{"compound": "TiHf2S4Se2", "space_group": "Cm", "system": "-0.5% biaxial strain in the (001) plane", "method": "rev-vdW-DF2", "E_strain [meV atom⁻¹]": 0.635, "half-trace of the in-plane stress tensor (compression negative) [GPa]": -0.799}
{"compound": "C14H14Cl2N2O4Pt", "space_group": "C2/c", "system": "at 4.5 GPa", "method": "r2SCAN+D3(BJ)", "mean atomic volume [Å³/atom]": 8.9, "experiment": "C14H14Cl2N2O4Pt (C2/c) at ambient pressure: volume = 10.99 Å³/atom (150 K, diffraction)"}